BaKP [F-43m]
functional: TASK
remark: doubtful
mh* (harmonic average over directions): 1.519 m0

NiCu2In4 [R-3m]
functional: optB86b-vdW
DOS near EF (about ±0.2 eV): 0.431 states/eV per atom

Y2ScInN4 [P4/mmm], -1.5% biaxial strain in the (001) plane
functional: r2SCAN meta-GGA
cell volume per atom: 13.2 Å³ per atom

SbTe2Y3 [Immm]
functional: MACE-MPA-0 (machine-learned potential)
wavenumber of the lowest-lying optical phonon at the Brillouin zone centre (negative if imaginary): 42.24 cm⁻¹

CuMgNbNi [F-43m]
functional: DFT-LDA
wavenumber of the lowest-lying optical phonon at the Brillouin zone centre (negative if imaginary): 131.8 cm⁻¹

As3CuPb2 [Cc], under biaxial strain of +3% in the (010) plane
functional: DFT-LDA
cell volume per atom: 27.7 Å³ per atom

CuInSr [C2/m]
functional: vdW-DF-cx
remark: doubtful: it relaxed to a cell whose proportions differ from the given one's by over 8%
cell volume per atom: 24.5 Å³ per atom

Mo4NbTa [P-3m1]
functional: DFT (PBEsol)
elastic stiffness constant C33: 342.8 GPa
elastic stiffness constant C44: 118.8 GPa
Poisson's ratio (Hill): 0.320
longitudinal sound speed in the polycrystalline material: 5.841 km s⁻¹
polycrystalline transverse sound velocity: 3.003 km s⁻¹
Debye temperature from elastic constants: 397.6 K

AgAl2CuTe4 [I-42m]
functional: r2SCAN meta-GGA
electron effective mass m*: 0.14 m0

F5GeIn [C2/c]
functional: DFT (PBEsol)
remark: doubtful: it relaxed to a cell whose proportions differ from the given one's by over 8%
computed E_gap: 3.09 eV

S3Y2 [C2/c]
functional: PET-OMat-S (machine-learned potential)
cell volume per atom: 25.9 Å³ per atom
lab value: S3Y2 (P21/m): volume 23.57 Å³/atom (293 K, diffraction)

Au2BaGa2Sc [P-3m1]
functional: HISS
cell volume per atom: 23.2 Å³ per atom